Computed values

At the PBE+D3(BJ) level, ordered InSe0.5S0.5 (P3m1) (P3m1-type order, 33% pairs of dissimilar atoms) shows a calculated energy gap of 0.5 eV. According to DFT (PBE), the lithium zinc fluoride LiZnF3 (Cmcm) (pressure: 8 GPa) has a maximum distance from F to its first-shell neighbors of 2.051 Å and a volume change of -9.960 %. According to DFT (PBE), the yttrium scandium indium nitride Y3Sc2InN6 (P3m1) ((0001) plane strained biaxially by -0.5%) has a lattice parameter a of 3.353 Å, a lattice parameter c of 16.36 Å, a calculated density of 5.792 g/cm³, a ⟨dNN⟩ of 2.351 Å, a shortest center-to-vertex distance in the Y coordination polyhedron of 2.382 Å and a maximum distance from Y to its first-shell neighbors of 2.423 Å. According to DFT (PBEsol), NbP (P-6m2) (on the lattice of MoP) (remark: without LO-TO splitting) has a top zone-centre optical mode of 430 cm-1. When unstrained NbP (non-centrosymmetric body-centred tetragonal (NbAs type), I41md) is measured, the highest zone-centre phonon is 389.2 cm⁻¹ (single crystal, 300 K, polarized micro-Raman). According to rigid-ion Morse (force field), ordered Sn0.5Si0.5O2 (Cmmm) ((010) in-plane biaxial strain of +1%, no out-of-plane cell relaxation) (remark: without LO-TO splitting) has a top zone-centre optical mode of 915 cm-1. At the rigid-ion Morse (force field) level, ordered Ba0.5Ca0.5TiO3 (P4/mmm) (-1% strain applied along the [001] axis) shows an average volume per atom of 12 Å^3/atom. At the PET-OMat-S (machine-learned potential) level, CoAl5 intermetallic (P2/m) ((001) plane strained biaxially by +2%) shows an E_strained − E_unstrained of 4.215 meV atom⁻¹ and an average in-plane normal stress (+ tensile, − compressive) of 2.171 GPa. At the PET-OMat-S (machine-learned potential) level, BiAsCr2O6 (R3) shows an average volume per atom of 13 Å^3/atom. At the DFT (PBEsol) level, Ag4AuCuSn2 intermetallic (Amm2) shows a calculated density of 10.96 g/cm³, a ⟨dNN⟩ of 2.849 Å, a lattice parameter a of 4.673 Å, a lattice parameter b of 5.784 Å, a lattice parameter c of 10.42 Å and a mean Ag-site bond distance (CN = 12) of 2.919 Å. At the DFT (r2SCAN) level, a sheet of Mo2S3Te (-1.5% biaxial strain in its plane) shows a VBM depth below vacuum of 5.5 eV. At the DFT (r2SCAN) level, ordered GeTe0.5S0.5 (P4/mmm) shows an average volume per atom of 23 Å^3/atom. According to DFT (r2SCAN), PdFe2Pt4Ni5 intermetallic (Pmm2) (remark: doubtful: it includes the strain energy of another functional's geometry) has an enthalpy of formation of -0.2 eV atom⁻¹. At the DFT (PBE) level, W6PtAl (Pm-3) (+0.5% biaxial strain in the (001) plane) shows a calculated energy gap of 0.0 eV. At the DFT (PBEsol) level, TiTaW intermetallic (Imma) (-1.2% strain applied along the [001] axis) shows an average volume per atom of 17 Å^3/atom. At the DFT (PBE) level, ordered In0.5Ga0.5N (P-4m2) ((001) in-plane biaxial strain of -3%, no out-of-plane cell relaxation) shows an E_strained − E_unstrained of 26.23 meV atom⁻¹ and an average in-plane normal stress (+ tensile, − compressive) of -10.72 GPa. According to SevenNet-0 (machine-learned potential), TiTaMo2 intermetallic (Imm2) has an average volume per atom of 17 Å^3/atom.